Simulation summary

Hf3ZrC3As in #47; MACE-MPA-0 (machine-learned potential) (remark: without LO-TO splitting); highest zone-center phonon: 564 cm-1
ScGaAl6N8 in #12; MACE-MPA-0 (machine-learned potential); lowest optical phonon at the zone centre (negative if imaginary): 144.4 cm⁻¹
Cu2MnPtS4 in #121; PBEsol; formation energy: -0.29 eV/atom
TlAlO2 in #227; PBE; theoretical band gap: 2.20 eV
PbSrHfSnO6 in #47; SCAN (remark: doubtful); electron effective mass: 0.53 m_e
Zr3TiO8 in #21, -1.5% (100) biaxial strain; PBEsol; lattice constant a: 5.672 Å; lattice constant b: 10.27 Å; lattice constant c: 5.494 Å; density: 4.665 g/cm³; mean distance to the nearest neighbour: 2.004 Å; shortest distance from Ti to its first shell of neighbours: 1.955 Å
Fe2PtPd2Ni3 in #25; PET-OMat-S (machine-learned potential); volume: 12.9 Å³/atom
CaPb3I8, sheet, +1.5% biaxial strain in its plane; PET-MAD-S 1.6 (machine-learned potential) (remark: without LO-TO splitting); highest zone-center phonon: 167 cm-1
TiAl3-type TaGa3, +1% (001) biaxial strain; PET-OMAD-S (machine-learned potential); energy relative to the unstrained cell: 2.797 meV/atom; mean in-plane stress, positive in tension: 2.806 GPa
CaCO3 in Ama2, -1% biaxial strain in the (001) plane; PBE; volume: 12.7 Å³/atom [experimental value: unstrained CaCO3 (Ama2): volume 12.22 Å³/atom (diffraction)]
InGa5PAs5 in #8; PBE+D3(BJ); volume: 23.7 Å³/atom
K2Ag2SeTe in #99; PBE+D3 (remark: without LO-TO splitting); highest zone-center phonon: 136 cm-1